Simulation summary

Formula; Symmetry; Case; Theory; Remark; top zone-centre optical mode [cm⁻¹]; expt.
ScYN2; P4/mmm; -; r2SCAN; without LO-TO splitting; 530; -
zinc-blende ZnSe; F-43m; +3.6% biaxial strain in the (001) plane, other dimensions held; PBEsol; without LO-TO splitting; 184; unstrained ZnSe (zinc blende, F-43m): highest zone-centre phonon = 205 cm⁻¹ (powder, 300 K, Raman scattering)
ordered Cd0.5Zn0.5O; R3m; ε_biax = +2% in the (0001) plane, all other strains zero; PBE; without LO-TO splitting; 486; -
LiMg2Cd3O8; R3m; -; SevenNet-0 (machine-learned potential); without LO-TO splitting; 510; -
Zr2HfSiO8; P-4m2; -; MACE-MPA-0 (machine-learned potential); without LO-TO splitting; 704; -
Bi2O2Se; I4/mmm; +4.5% uniaxial strain along [001]; MS2; without LO-TO splitting; 447; -
Bi2Mg2Ca; P-3m1; -; PBEsol; without LO-TO splitting; 235; -
VHfN2; P-6m2; -; SevenNet-0 (machine-learned potential); without LO-TO splitting; 581; -
ordered In0.5Al0.5Sb; P-4m2; -0.75% biaxial strain parallel to (001); PBE; without LO-TO splitting; 305; -
BiAsSTe2; R3m; same cell size and shape as BiSbSTe2; PBE+D3(BJ); without LO-TO splitting; 199; -
TeO2; P43212; +0.8% biaxial strain parallel to (001); PBE; without LO-TO splitting; 727; TeO2 (P41212): highest zone-centre phonon = 786 cm⁻¹ (at 85 K, by Raman scattering, on a single crystal)
TiSi; Cmmm; -0.8% biaxial strain parallel to (010); PBE; without LO-TO splitting; 361; -